Computed values

- FeC2N2S2 in C2/m, ε_[100] = +0.75%, uniaxial: BEEF-vdW (remark: not the ground state) computed electronic band gap 0.0 eV [observed: unstrained FeC2N2S2 (C2/m): band gap = 3.2 eV (powder, diffuse reflectance)]
- Al3BP4 in Pmm2: QSGW computed electronic band gap 2.0 eV
- Ba4SbICl4 in Cm, +1% uniaxial strain along [010]: DFT-r2SCAN computed electronic band gap 1.9 eV
- Sb5AlN3P3 in P3m1: sX-LDA (remark: doubtful: the gap is so narrow that the bands may be crossed or inverted) computed electronic band gap 0.1 eV
- rock-salt LaSe in Fm-3m: DFT-HSE06 computed electronic band gap 0.0 eV [observed: band gap = 0 eV (NaCl type, a metal, no gap)]
- TiGe in Cmcm: SCAN computed electronic band gap 0.0 eV
- InGa3AlSb5 in R3m, (0001) plane strained biaxially by +2%, remaining dimensions unchanged: DFT-r2SCAN (remark: doubtful: the gap is so narrow that the bands may be crossed or inverted) computed electronic band gap 0.0 eV
- Cd3SbBr2Cl in Pm: sX-LDA computed electronic band gap 1.0 eV
- Sc3Co in P63/mmc, on the lattice of Sc3Sn: DFT-PBEsol computed electronic band gap 0.0 eV
- Mg2CdZn2O5 in R3m: HSEsol+SOC computed electronic band gap 2.1 eV
- NiIn4 in Pm-3m: HSEsol computed electronic band gap 0.0 eV
- MgPbF6 in Fm-3m: DFT (LDA) computed electronic band gap 3.1 eV
- CaPbF4 in P4/mmm: DFT-HSE06 computed electronic band gap 5.8 eV
- SrPb2Te3 in P-3m1: PBE0-1/3 computed electronic band gap 2.5 eV
- polar orthorhombic zirconium dioxide, under biaxial strain of -1% in the (010) plane: DFT-HSE06 computed electronic band gap 5.5 eV [observed: ZrO2 (phase not stated): band gap = 5.8 eV (gate oxide)]
- Hf3S3SeTe2 in P31m, +3.38% shear strain between [11-20] and [0001]: HSE06+D3(BJ) computed electronic band gap 0.5 eV